Calculated properties

Task: estimate the r²SCAN result for TiW in Pm-3m, cubic (remark: without LO-TO splitting).
Answer: highest-frequency Γ mode without LO–TO splitting 247 cm⁻¹

Task: estimate the PBE+D3(BJ) result for WS2 in P6_3/mmc, hexagonal ([1-100] axis strained uniaxially by -0.75%) (remark: without LO-TO splitting).
Answer: highest-frequency Γ mode without LO–TO splitting 440 cm⁻¹
Experimentally, WS2 (P63/mmc) has a highest zone-centre phonon of 438 cm⁻¹ (at 300 K, by infrared reflectance, on a pressed pellet).

Task: estimate the MACE-MPA-0 (machine-learned potential) result for PtLiSi in F-43m (+3% biaxial strain in the (001) plane) (remark: without LO-TO splitting).
Answer: highest-frequency Γ mode without LO–TO splitting 450 cm⁻¹

Q: What does PBEsol give for wurtzite BeS in P6_3mc, hexagonal (remark: without LO-TO splitting)?
A: The highest-frequency Γ mode without LO–TO splitting is 610 cm⁻¹.